Calculated properties

crystal & space group & case & method & remark & computed band gap [eV] & observed \\
\hline
BiSc$_{6}$SbPS$_{3}$ & C2, #5 & - & DFT-r2SCAN & - & 0.00 & - \\
AuRb$_{2}$As & Cmcm, #63 & on the lattice of Cs2AuAs & evGW0@r2SCAN & - & 1.68 & - \\
Cu$_{4}$Tl$_{2}$KRbTe$_{4}$ & C2/m, #12 & - & DFT-HSE06 & - & 1.21 & - \\
La2TiInO6 & R-3 & - & DFT-r2SCAN & - & 0.64 & - \\
GaAuSrBa & R3m, #160 & - & r2SCAN+rVV10 & - & 0.00 & - \\
theta-manganese mononitride & - & +2.4% biaxial strain in the (001) plane & DFT-HSE06 & - & 0.00 & - \\
nitrogen & P6$_{3}$/mmc, #194 & at 0.5 GPa & DD-PBE0 & - & 14.03 & N2 (Pa-3): optical gap 8.5 eV (film, 6 K, VUV absorption) \\
PdFe$_{2}$Mn & I4/mmm, #139 & - & OFR2 & not the ground state & 0.00 & - \\